Calculated properties

According to GGA-PBEsol, Sr2GaTaO6 (space group C2/m, #12) (on the lattice of Sr2InTaO6) has a computed electronic band gap of 3.33 eV.

According to r²SCAN, HfSi4CGe4 (space group R3m, #160) (at 5 GPa) has a computed electronic band gap of 0.00 eV.

According to LDA, CoNiSi2 (space group P2_1, #4) (+1% uniaxial strain along [001]) has a computed electronic band gap of 0.00 eV.

According to GGA-PBE, InVO2S2 (space group Cmmm, #65) (on the lattice of InTaO2S2) has a computed electronic band gap of 0.00 eV.

According to HSEsol, MgZnAsF (space group P3m1) (at 6 GPa) has a computed electronic band gap of 1.54 eV.

According to GW (G0W0 from PBEsol), Ga4Te2SeS (space group P3m1, #156) has a computed electronic band gap of 0.40 eV.

At the HSEsol level, Cu3TeS3Cl (space group R3m) (+0.5% biaxial strain in the (11-20) plane) shows a computed electronic band gap of 1.65 eV.

According to HSE06@PBE, Ga3AlN4 (space group Amm2, #38) (-1% uniaxial strain along [010]) has a computed electronic band gap of 3.57 eV. Experimentally, Al0.25Ga0.75N (alloy, amorphous) has an optical gap of 4.1 eV (film, from transmission cutoff near 300 nm, UV-visible transmission).

At the GGA-PBE level, ZrGeO4 (space group Cmmm, #65) shows a computed electronic band gap of 1.15 eV.

According to PBE0, K2CuAs (space group Cmcm, #63) (-0.75% biaxial strain in the (001) plane) has a computed electronic band gap of 2.42 eV.

According to HSE06@PBE, In2B3N5 (space group Fmm2, #42) (at 1.5 GPa) has a computed electronic band gap of 2.83 eV.

At the HSE06@PBE level, InGaO3 (space group R-3, #148) (at 4 GPa) shows a computed electronic band gap of 3.48 eV. Experiment gives InGaO3 (β-Ga2O3 type, C2/m) at ambient pressure a band gap of 3.3 eV (approximate).

According to GGA-PBEsol, Fe2Pd (space group I4/mmm, #139) has a computed electronic band gap of 0.00 eV.

According to HSE06@PBE, Ge4S2SeTe (space group Pm, #6) (+2% biaxial strain in the (001) plane, other dimensions held) has a computed electronic band gap of 0.71 eV.

According to HSE06@PBE, GaAlO3 (space group R3m, #160) (-3% uniaxial strain along [1-100], other dimensions held) has a computed electronic band gap of 3.83 eV. Experimentally, GaAlO3 (alloy, R-3c) has a band gap of 6.45 eV (film, XPS energy-loss onset).

According to LDA, NiTe2 (space group Pa-3, #205) has a computed electronic band gap of 0.00 eV. Experimentally, NiTe2 (P-3m1) has a band gap of 0 eV (a metal, no gap).

At the PBE+D3(BJ) level, W2Mo2Se7Te (space group P3m1, #156) (+3% biaxial strain in the (0001) plane) shows a computed electronic band gap of 0.40 eV.

At the GGA-PBE level, α-Si3N4 (+1.6% uniaxial strain along [11-20]) shows a computed electronic band gap of 4.48 eV. Experiment gives unstrained Si3N4 (P31c) an optical gap of 5.6 eV (powder, diffuse reflectance edge).

At the r²SCAN level, PdPt2NiSi4 (space group Pm, #6) shows a computed electronic band gap of 0.00 eV.

According to r²SCAN, GeZr2SiO8 (space group Imm2) has a computed electronic band gap of 2.63 eV.

According to HSE06+D3(BJ), wurtzite ZnO has a computed electronic band gap of 2.48 eV. As measured, it has a band gap of 3.2 eV (300 K).

According to r2SCAN+SOC, an isolated sheet of CuC2N2S2 has a computed electronic band gap of 0.00 eV.

According to GW (G0W0 from PBEsol), LaYO3 (space group P-3m1, #164) has a computed electronic band gap of 5.46 eV.

At the revPBE level, SnSiO3 (space group Pm-3m) shows a computed electronic band gap of 0.53 eV.

According to GW (G0W0 from PBE), wurtzite SiC (+2% biaxial strain in the (0001) plane) has a computed electronic band gap of 3.25 eV. Experiment gives unstrained SiC (2H, P63mc) a band gap of 3.33 eV (indirect).

According to GGA-PBEsol, GeSiO4 (space group I4_1md, #109) has a computed electronic band gap of 2.55 eV.

At the GGA-PBE level, WMoN2 (space group P-3m1, #164) (+1.6% biaxial strain in the (10-10) plane) shows a computed electronic band gap of 0.00 eV.

According to GGA-PBEsol, HfTi2TaN4 (space group P3m1) (+1.8% shear strain between [0001] and [1-100]) has a computed electronic band gap of 0.00 eV.

According to rSCAN, ScAl (space group Fd-3m, #227) has a computed electronic band gap of 0.00 eV.

According to HSE06@PBE, Ge3N4 (space group P31c) (+2.4% uniaxial strain along [0001]) has a computed electronic band gap of 3.67 eV.

At the PBE0@PBE level, cubic SrSnO3 (+2% uniaxial strain along [111], other dimensions held) shows a computed electronic band gap of 3.07 eV. Experiment gives unstrained SrSnO3 (Pnma) a band gap of 4.1 eV.

According to LDA, InGa3B4O12 (space group R32, #155) has a computed electronic band gap of 2.12 eV.